Calculated properties

Task: estimate the WC result for tausonite (SrTiO₃).
Answer: computed largest gap near EF 1.861 eV and computed electronic gap between occupied and empty levels 1.861 eV
Experiment gives it a band gap of 3.2 eV (298 K).

Q: What does HSE06 give for Sb replacing Te in a sheet of WSTe (x_Sb = 14.3%)?
A: The computed largest gap near EF is 1.184 eV and the computed electronic gap between occupied and empty levels is 0.000 eV.

Task: estimate the PBE+D4 result for In3GaSe4 (P3m1).
Answer: computed largest gap near EF 0.272 eV and computed electronic gap between occupied and empty levels 0.272 eV

Task: estimate the r²SCAN result for As replacing Ge (site 4 of 4) in monoclinic GeSi₂ (Cm) (site fraction 1/12).
Answer: computed largest gap near EF 0.296 eV and computed electronic gap between occupied and empty levels 0.000 eV

Task: estimate the AM05 result for Ga substituting for Si (site 1 of 2) in HfSiC2 (P3m1) (25% Ga) (remark: doubtful).
Answer: computed largest gap near EF 0.255 eV

Task: estimate the r2SCAN+rVV10 result for a neutral Ge-on-Si antisite (site 3 of 9) in GeSi9 (R3m) (30-atom cell).
Answer: computed largest gap near EF 0.695 eV and computed electronic gap between occupied and empty levels 0.695 eV

Task: estimate the PBE+D3(BJ) result for a neutral Cd vacancy (site 1 of 2) in MgCd2ZnO4 (Pm) (32-atom cell).
Answer: computed largest gap near EF 0.849 eV and computed electronic gap between occupied and empty levels 0.000 eV

Q: What does HSE06 give for triclinic PtI₂ (P-1)?
A: The computed largest gap near EF is 2.065 eV and the computed electronic gap between occupied and empty levels is 2.065 eV.

Task: estimate the PBEsol result for Ge replacing Sb (site 2 of 5) in monoclinic InAl₄Sb₅ (Cm) (site fraction 1/15).
Answer: computed largest gap near EF 0.865 eV and computed electronic gap between occupied and empty levels 0.000 eV

Q: What does LDA give for hexagonal MgS (P6₃mc)?
A: The computed largest gap near EF is 3.199 eV and the computed electronic gap between occupied and empty levels is 3.199 eV.

Task: estimate the revPBE result for triclinic NbVO₅ (P1).
Answer: computed largest gap near EF 1.721 eV and computed electronic gap between occupied and empty levels 1.721 eV

Q: What does rSCAN give for C replacing As (site 1 of 2) in trigonal Ga₆P₃As₂Sb (P3m1) (site fraction 1/6) (remark: doubtful: the moment doesn't fit the electron count, so bands are partly filled on this k-mesh)?
A: The computed largest gap near EF is 0.205 eV and the computed electronic gap between occupied and empty levels is 0.000 eV.

Q: What does PBE0@PBE give for a neutral F interstitial in tetragonal KAlF₄ (P4/mbm) (cell size N_atoms = 24)?
A: The computed largest gap near EF is 5.596 eV, the computed electronic gap between occupied and empty levels is 4.457 eV, the total spin magnetic moment of the cell is 1 μ_B and the maximum local spin moment is 0.459 μ_B.

Task: estimate the PBEsol result for Cl replacing O (site 3 of 4) in orthorhombic LaAgHf₂O₆ (Pmn2₁) (site fraction 1/24).
Answer: computed largest gap near EF 2.339 eV and computed electronic gap between occupied and empty levels 0.000 eV

Q: What does HSE06@PBE give for a neutral O vacancy (site 3 of 6) in MgGeO3 (P1) (30-atom cell)?
A: The computed largest gap near EF is 2.506 eV and the computed electronic gap between occupied and empty levels is 2.506 eV.
Experiment gives undoped MgGeO3 (Pbca) an optical gap of 5.68 eV (polycrystal, 295 K, diffuse reflectance).

Q: What does PBE+D3(BJ) give for hexagonal W₂S₃Se (P-6m2)?
A: The computed largest gap near EF is 0.901 eV and the computed electronic gap between occupied and empty levels is 0.901 eV.